First-principles data

rock-salt lead selenide; SCAN; volume 29 Å³ per atom; vs measured: volume 28.45 Å³/atom (120 K, diffraction)
FeNiO6Si2 (R-3, #148); RPBE; density of states within about 0.2 eV of the Fermi level 0.479 states/eV per atom; spin polarisation near the Fermi level -100 %; largest spin moment on one atom 3.769 μB
TiWO5 (I4mm); PET-OMat-S (machine-learned potential); volume 18 Å³ per atom
TiZrO4 (R-3m); PBEsol; electron effective mass 1.60 electron masses
F12Fe3K2Sn (C2/m, #12); PBE+U; magnetic moment 0.2 μB per atom
anti-Ruddlesden-Popper Ca4Sb2O (I4/mmm), -1% biaxial strain in the (001) plane; PBEsol; lattice constant a 4.603 Å; lattice constant c 16.24 Å; density 4.054 g/cm³; mean distance to the nearest neighbour 2.658 Å; shortest distance from Sb to its first shell of neighbours 3.162 Å; longest distance from Sb to its first shell of neighbours 3.282 Å; vs measured: unstrained Ca4Sb2O (I4/mmm): a = 4.677 Å
CuGeO2 (P4/nmm, #129); vdW-DF-C09 (remark: doubtful: it includes the strain energy of another functional's geometry); formation energy -0.9 eV per atom
AlAs4BGa2 (Pm, #6), at a pressure of 1.5 GPa; HSE06@PBE; computed band gap 1.2 eV
HfO4V (Pmc2_1, #26); LDA; lattice constant a 3.810 Å; lattice constant b 9.054 Å; lattice constant c 5.829 Å; density 4.846 g/cm³; mean distance to the nearest neighbour 1.855 Å; shortest distance from Hf to its first shell of neighbours 1.906 Å
hcp copper; r2SCAN; volume 11 Å³ per atom; vs measured: Cu (Fm-3m): volume 11.81 Å³/atom (diffraction)
CoO2Zn (R-3m, #166), starting from the C2/m structure; PBE; volume 10 Å³ per atom
HfNi3 (R-3m); r2SCAN; volume 13 Å³ per atom
ordered Cd0.25Hg0.75Se0.5Te0.5 (Pm, #6); MACE-MPA-0 (machine-learned potential); volume 34 Å³ per atom
Ba2O6SnTi (P4/mmm, #123), +1% uniaxial strain parallel to [001]; PBE; energy relative to the unstrained cell 0.840 meV/atom; uniaxial stress, positive in tension 2.011 GPa
ordered Ge0.25Si0.75 (Pm, #6); LDA; volume 20 Å³ per atom
ordered Cd0.5Zn0.5Te (R3m, #160), ε_biax = -3.6% in the (0001) plane; PBE; lattice constant a 4.356 Å; lattice constant c 22.82 Å; density 5.751 g/cm³; mean distance to the nearest neighbour 2.697 Å; shortest distance from Cd to its first shell of neighbours 2.790 Å; longest distance from Cd to its first shell of neighbours 2.837 Å
ordered Cd1.5Zn1.5CTe (Cmm2, #35), ε_biax = +1.2% in the (001) plane; PBE (remark: doubtful); density of states within about 0.2 eV of the Fermi level 0.225 states/eV per atom
Cu2Ir (P-3m1, #164); LDA; computed band gap 0.0 eV
Ga4In3P7 (R3m, #160), ε_biax = -4.5% in the (0001) plane; GFN1-xTB (tight binding); energy relative to the unstrained cell 45.06 meV/atom; mean in-plane stress, positive in tension -7.130 GPa
ordered PbZr0.5Ti0.5O3 (P4mm, #99), -3% uniaxial strain parallel to [110]; PBEsol; mean transverse strain 1.505 %
In3SSeTe (Cm, #8), at a pressure of 3 GPa; PBE+D3(BJ) (remark: doubtful: the gap is so narrow that the bands may be inverted); hole mass (harmonic mean over directions) 0.285 m_e
Pb3HfNb2O9 (Cmmm), +1.2% biaxial strain in the (001) plane; r2SCAN; density of states within about 0.4 eV of the Fermi level 0.305 states/eV per atom; mean in-plane stress, positive in tension 4.303 GPa
FeNi3B4 (Pm), +3.6% shear strain between [010] and [001]; PBE; density of states at the Fermi level 0.410 states/eV per atom; spin polarisation near the Fermi level -11.11 %; largest spin moment on one atom 0.920 μB
ordered Cd0.2Zn0.8S (R3m, #160), keeping the CdZn4Se5 lattice; PBEsol; hole mass (harmonic mean over directions) 0.403 m_e
GeHfSe8Zr2 (P-42m, #111); PBE; density 6.284 g/cm³; mean distance to the nearest neighbour 2.592 Å; lattice constant a 6.580 Å; lattice constant c 6.502 Å; mean distance from the Se site to its first shell of neighbours 2.644 Å
boron nitride (P6_3/mmc, #194), initial structure: NiAs type; MACE-MPA-0 (machine-learned potential) (remark: doubtful: it includes the strain energy of another functional's geometry); energy relative to the Fmm2 structure 1704 meV/atom
wurtzite cadmium selenide (P6_3mc, #186); PBEsol; computed band gap 0.5 eV; vs measured: band gap 1.75 eV (wurtzite, 298 K)
thallium tetrafluoroaluminate (P4/mmm, #123), -1.5% uniaxial strain parallel to [001]; PBEsol; lattice constant a 3.655 Å; lattice constant c 6.225 Å; density 6.137 g/cm³; mean distance to the nearest neighbour 1.982 Å; shortest distance from Al to its first shell of neighbours 1.776 Å; longest distance from Al to its first shell of neighbours 1.828 Å; vs measured: unstrained TlAlF4 (KAlF4 type, P4/mmm): a = 3.61, c = 6.37 Å; unstrained TlAlF4 (tetragonal, P4/mmm): density 6.09 g/cm³
CdSnO3 (R32), -1.6% biaxial strain in the (11-20) plane; PBEsol; strain normal to the (11-20) plane 1.661 %
AgIn (Pm-3m, #221); PBE; computed band gap 0.0 eV
ordered PbHf0.5Ti0.5O3 (R3m, #160); PBEsol; elastic Debye temperature 310.5 K
NbTe4W (P-6m2, #187); rev-vdW-DF2; volume 26 Å³ per atom